Computed values

Crystal	Space group	Case	expt.	Functional	Remark	Result
Nb2Ta2HfN5	#107	+0.8% biaxial strain in the (001) plane	-	PBEsol	-	volume 11 A^3/atom
ZB InP	-	-1.5% uniaxial strain along [110], other dimensions held	unstrained InP (zincblende, F-43m): highest zone-centre phonon 308.2 cm⁻¹ (4.2 K, quoted from earlier work)	GFN1-xTB (tight binding)	without LO-TO splitting	highest Γ-point phonon frequency 342 cm⁻¹
FeCoSn2	P2/m	-	-	PBE	-	volume 18 A^3/atom
GaIn2P2As	#156	on the lattice of In2GaP2Sb	-	HSE03	-	theoretical VBM–CBM gap 0.5 eV
β-quartz GeO2	-	-	GeO2 (rutile, P42/mnm): band gap 4.6 eV	PBE	-	theoretical minimum direct band gap 2.592 eV
Ti2CO2	#119	-	-	PBE	-	volume 14 A^3/atom
Al2Sc5Sb7	#12	-	-	SevenNet-l3i5 (machine-learned potential)	-	ΔE_f -0.6 eV per atom
Ge5Si	#44	+0.75% biaxial strain in the (001) plane	-	mBJ	-	theoretical VBM–CBM gap 0.9 eV
Bi2Na2S3Se	#44	+1.6% uniaxial strain along [001]	-	PET-OMat-S+D3(BJ) (machine-learned potential)	-	volume 24 A^3/atom
MnTiO3	R3c	-2.25% biaxial strain in the (0001) plane	unstrained MnTiO3 (R-3): volume 10.89 Å³/atom (diffraction)	MACE-MPA-0 (machine-learned potential)	-	volume 11 A^3/atom
SnZrSr2O6	#87	-0.8% uniaxial strain along [001]	-	PBEsol	without LO-TO splitting	highest Γ-point phonon frequency 788 cm⁻¹
Zn2AuMn	#123	-	-	PBE	-	DOS within ~0.2 eV of E_F 0.441 states/eV per atom; average Fermi velocity 5.516 10⁵ m/s; spin polarization near the Fermi level -35.28 %; max. atomic spin moment m_s 2.650 Bohr magnetons
Y2SSe2	P-6m2	+1% biaxial strain in the (0001) plane	-	SCAN	-	volume 30 A^3/atom
Cd2Zn3Te5	R3m	-	-	rSCAN	doubtful: it includes the strain energy of another functional's geometry	ΔE_f -0.5 eV per atom
Ag	#225	-	volume 16.87 Å³/atom (diffraction)	r2SCAN	-	volume 17 A^3/atom
Hf3Se2Te4	#156	on the lattice of Ti3Se2Te4	-	PBE+D3(BJ)	-	DOS within ~0.2 eV of E_F 0.332 states/eV per atom
In7P5As2	#5	C2 order with 43% unlike pairs	-	PET-OMAD-S (machine-learned potential)	-	ΔE_f -0.2 eV per atom
SrAlSn	P63/mmc	-	-	MACE-MPA-0 (machine-learned potential)	-	G_Hill 28.35 GPa; polycrystalline Young's modulus (Hill) 69.84 GPa; c11 94.83 GPa; c12 33.97 GPa; c13 26.34 GPa; c33 49.94 GPa
CoPt3B4	#6	-	-	WC	-	volume 11 A^3/atom
Al4O4TeSe	#65	-	-	LAK	doubtful: it includes the strain energy of another functional's geometry	ΔE_f -1.8 eV per atom
rocksalt InN	#225	-	InN (P63mc): volume 15.39 Å³/atom (diffraction)	GFN1-xTB (tight binding)	-	volume 14 A^3/atom
H2TeO4	#19	-0.75% biaxial strain in the (001) plane	-	r²SCAN+D3(BJ)	-	theoretical VBM–CBM gap 2.3 eV
witherite (BaCO3)	#62	-	-	GLLB-SC	-	m_e* 1.28 m0
Zr2Hf2C3N	#166	+1% biaxial strain in the (0001) plane	-	vdW-DF-C09	-	DOS within ~0.2 eV of E_F 0.146 states/eV per atom
PdPt3Si4	#6	-0.75% uniaxial strain along [100]	-	PBEsol	-	lattice parameter a 5.517 Å; lattice parameter b 3.593 Å; cell parameter along the c axis 5.962 Å; ρ_calc 11.30 g/cc; nearest-neighbor distance averaged over all atoms 2.420 Å; shortest Pt–neighbor distance in the first coordination shell 2.413 Å
AgRbO	#139	-	-	PBE	doubtful	directional harmonic mean hole mass ⟨1/m_h*⟩⁻¹ 3.972 m0
AlFeLa2O6	#148	-1.5% uniaxial strain along [0001]	-	PBE	-	max. atomic spin moment m_s 3.987 Bohr magnetons
Sn8CuPd	#21	-	-	LDA	doubtful: it includes the strain energy of another functional's geometry	ΔE_f -0.1 eV per atom
CoPd	Pm-3m	-	Co0.5Pd0.5 (alloy, Fm-3m): ordered moment 1.97 μB (for Co, magnetic diffuse neutron scattering)	r2SCAN	-	DOS within ~0.2 eV of E_F 0.746 states/eV per atom; average Fermi velocity 4.096 10⁵ m/s; spin polarization near the Fermi level -77.25 %; max. atomic spin moment m_s 2.187 Bohr magnetons
Ti3Hf2N5	#139	+0.75% uniaxial strain along [100]	-	PET-MAD-S 1.6 (machine-learned potential)	-	energy relative to the unstrained structure 0.593 meV/atom; σ_uniaxial (tensile > 0) 2.379 GPa
GeBiScTe4	-	2D sheet	-	PBEsol	doubtful	EA 4.8 eV
CrLiAs2O7	#5	-	-	PBE+U	-	lattice parameter a 6.753 Å; lattice parameter b 8.398 Å; cell parameter along the c axis 4.794 Å; β (conventional cell) 103.9 degrees